compound & space group & system & functional & remark & result & lab value \\
\hline
triclinic Au2La2OS5 & P1, no. 1 & - & r²SCAN & - & avg. NN distance (S) 2.351 angstrom & - \\
hexagonal ordered Zr0.5Hf0.5N & P-6m2, no. 187 & - & PBEsol & - & theoretical density 10.69 g cm⁻³; mean nearest-neighbour distance 2.256 angstrom; length of lattice vector a 3.142 angstrom; unit cell dimension c 5.412 angstrom; average nearest-neighbor distance at the 6-coordinate Hf site 2.250 angstrom & - \\
MgHfZn4 & P6/mmm & - & rev-vdW-DF2 & - & DOS within ~0.2 eV of EF 0.293 states/eV per atom & - \\
cubic AsHTi & F-43m, no. 216 & - & rVV10 & - & minimum optical phonon frequency ω_min at the Γ point (imaginary modes negative) -449.2 cm⁻¹ & - \\
orthorhombic Ba2Cu3S5 & Cmmm, no. 65 & +2% biaxial strain in the (001) plane & N12 & - & volume 24 A^3/atom & - \\
monoclinic Ag2SnY2 & P2/m, no. 10 & - & SevenNet-0 (machine-learned potential) & doubtful: it relaxed to a cell whose proportions differ from the given one's by over 8% & Γ-point frequency of the computational cell's topmost phonon branch 163.4 cm⁻¹ & - \\
tetragonal BeCdS4Zn2 & P-42m, no. 111 & - & PBEsol & - & volume 19 A^3/atom & - \\
Mg2SnSiN4 & I-4 & - & AFQMC & - & cohesive energy (E_coh) 4.731 eV atom⁻¹ & - \\
orthorhombic ordered Cd0.25Zn0.75Te0.75S0.25 & Amm2, no. 38 & - & r²SCAN & - & formation energy per atom -0.6 eV atom⁻¹ & - \\
orthorhombic Be2C3 & Pnnm, no. 58 & +1.2% uniaxial strain along [010] & r²SCAN & - & minimum optical phonon frequency ω_min at the Γ point (imaginary modes negative) 264.2 cm⁻¹; mean clamped-ion dielectric constant 6.872; long-wavelength refractive index n∞ averaged over polarisation directions 2.622 & - \\
trigonal CdS5SeZn5 & P3m1, no. 156 & - & r²SCAN & - & length of lattice vector a 3.890 angstrom; unit cell dimension c 19.23 angstrom; theoretical density 4.473 g cm⁻³; mean nearest-neighbour distance 2.356 angstrom & - \\
tetragonal Be2P2Sr & I4/mmm, no. 139 & - & PET-OMat-S (machine-learned potential) & without LO-TO splitting & highest-frequency Γ mode without LO–TO splitting 558 cm⁻¹ & - \\
orthorhombic GeO4PbSr2 & Pmm2, no. 25 & - & r²SCAN & - & theoretical density 5.240 g cm⁻³; mean nearest-neighbour distance 2.070 angstrom; length of lattice vector a 3.758 angstrom; unit-cell parameter b 6.056 angstrom; unit cell dimension c 7.228 angstrom; mean bond length at the Ge site for 2-fold coordination 1.769 angstrom & - \\
Rb2MnSnS4 & I-42m & - & PBEsol & - & maximum local spin moment 4.188 Bohr magnetons & - \\
monoclinic Cu3LaO6Y2 & C2/m, no. 12 & - & PBEsol & - & mean clamped-ion dielectric constant 5.040; long-wavelength refractive index n∞ averaged over polarisation directions 2.245 & - \\
C15 TaV2 & Fd-3m, no. 227 & +1.6% biaxial strain in the (111) plane, other dimensions held & r²SCAN & - & minimum optical phonon frequency ω_min at the Γ point (imaginary modes negative) 122.9 cm⁻¹ & - \\
rock-salt gallium(III) nitride & - & -1% uniaxial strain along [001] & HSE06 & - & calculated electronic band gap 1.8 eV & unstrained GaN (2H, P63mc): band gap = 3.4 eV \\
tetragonal ordered Mg0.25Zn0.75O & I4/mmm, no. 139 & - & LAK & - & calculated Eg (direct) 3.626 eV & Mg0.25Zn0.75O (alloy, wurtzite, P63mc): band gap = 3.8 eV (film, 300 K, optical absorption) \\
rhombohedral NiOSc2 & R3m, no. 160 & - & r²SCAN & without LO-TO splitting & highest-frequency Γ mode without LO–TO splitting 367 cm⁻¹ & - \\
Ta2NbSiC4 & P3m1 & - & SCAN & - & DOS within ~0.2 eV of EF 0.453 states/eV per atom & - \\
monoclinic LiO8 & Cm, no. 8 & at 6 GPa & r²SCAN & - & DOS within ~0.2 eV of EF 0.244 states/eV per atom & - \\
tetragonal CoTi2 & I4/mmm, no. 139 & - & HISS & without LO-TO splitting & highest-frequency Γ mode without LO–TO splitting 344 cm⁻¹ & - \\
AlGaAsSb & Cc & - & r²SCAN & - & volume 26 A^3/atom & - \\
TiPtS2Se2 & P-3m1 & at 3 GPa & r²SCAN+D3(BJ) & - & DOS within ~0.2 eV of EF 0.183 states/eV per atom & - \\